Formula & Space group & Case & experimental value & Method & Remark & Result \\
\hline
GaN (gallium nitride) & P6_3/mmc & - & GaN (hexagonal, P63mc): band gap 3.5 eV (0 K) & GW (G0W0 from PBE) & - & calculated bandgap energy 1.8 eV \\
Hg2STe & R3m & on the lattice of Cd2STe & - & HSEsol & - & calculated bandgap energy 0.0 eV \\
ScLuAl2O6 (scandium lutetium aluminum oxide) & Pmma & at 2 GPa & - & GGA-PBEsol & - & hole conductivity effective mass (directional harmonic mean) 1.214 m_0 \\
LaLuAl2O6 (lanthanum lutetium aluminum oxide) & I-42m & +3% biaxial strain in the (001) plane & - & r²SCAN & - & lattice strain Δd/d0 of the (001) planes -2.079 % \\
SmKO2 (samarium potassium oxide) & P6_3/mmc & - & - & GGA-PBE & - & magnetization M 1.2 μB per atom \\
R8 Si & - & - & Si (Fd-3m): volume 20.02 Å³/atom (298 K, diffraction) & SCC-DFTB (tight binding) & - & cell volume per atom 18 Å³ per atom \\
Ba3Si2 & P43212 & - & - & GGA-PBEsol & doubtful & average electron effective mass 1.09 m_0 \\
Cd2S3TeZn2 & P3m1 & - & - & Stillinger-Weber (force field) & without LO-TO splitting & highest optical phonon frequency at Γ 439 1/cm \\
S3Se3Sn2Ti & P3m1 & - & - & r2SCAN+D3(BJ) & - & a 3.655 Å; c 18.05 Å; density ρ 4.915 g/cm³; mean NN distance 2.581 Å; shortest Ti nearest-neighbour distance 2.573 Å; first-shell Ti bond distance (max.) 2.575 Å \\
antiferrodistortive O3SrTi & - & +1% uniaxial strain along [001] & unstrained O3SrTi (perovskite, I4/mcm): band gap 3.26 eV (single crystal, 3 K, optical absorption) & HSE06+D3(BJ)-ATM & - & calculated lowest direct bandgap 3.488 eV \\
MgCdZn2S4 (magnesium cadmium zinc sulfide) & P3m1 & - & - & GGA-PBE & - & second-order elastic constant C13 39.62 GPa; second-order elastic constant C33 112.7 GPa; second-order elastic constant C44 19.02 GPa; Voigt-Reuss-Hill Poisson ratio ν_VRH 0.331; isotropic aggregate VP 4.979 km s⁻¹; polycrystalline shear wave velocity 2.503 km s⁻¹ \\
Ta4Co6RuCu intermetallic & Cm & - & - & GGA-PBEsol & - & enthalpy of formation -0.2 eV/atom \\
GeSi7C8 & P3m1 & - & - & GGA-PBE & - & hole conductivity effective mass (directional harmonic mean) 0.624 m_0 \\
K2Hg3Ge2Se8 & C2 & - & K2Hg3Ge2Se8 (orthorhombic): density 5.659 g/cm³ (from X-ray cell) & GGA-PBE & - & density ρ 5.067 g/cm³; mean NN distance 2.555 Å; a 10.26 Å; unit-cell edge length b 9.079 Å; c 10.27 Å; interaxial angle β in the conventional cell 93.68 degrees \\
In3GaSe4 & P3m1 & - & - & HSE06@PBE & - & calculated bandgap energy 0.9 eV \\
GeO7SiY2 & Cm & - & - & r²SCAN & - & calculated lowest direct bandgap 5.148 eV \\
Tl2Al5 & C2/m & - & - & PET-OMAD-S (machine-learned potential) & - & enthalpy of formation 0.1 eV/atom \\
Al3As2Sb & I-4m2 & - & - & GW (G0W0 from PBE) & - & calculated bandgap energy 1.8 eV \\
WTe2 (tungsten telluride) & - & two-dimensional structure & - & DFT-LDA & - & ionization potential (IP) 5.0 eV \\
CPbSiSn & Pmm2 & - & - & vdW-DF-cx & - & cell volume per atom 23 Å³ per atom \\
TiVO4 & Pmc21 & +2% biaxial strain in the (001) plane & - & HSE03 & - & largest local magnetic moment (spin contribution) 1.062 Bohr magnetons \\
YInO3 (yttrium indium oxide) & R32 & - & - & SevenNet-0 (machine-learned potential) & - & enthalpy of formation -2.6 eV/atom \\
MgZnO2 (magnesium zinc oxide) & Pmc2_1 & - & Mg0.5Zn0.5O (alloy): band gap 4.5 eV (film, metastable solid solution) & vdW-DF & - & calculated bandgap energy 2.2 eV \\
BaSnTi2O6 (barium tin titanium oxide) & P4/mmm & - & - & MACE-MPA-0 (machine-learned potential) & without LO-TO splitting & highest optical phonon frequency at Γ 648 1/cm \\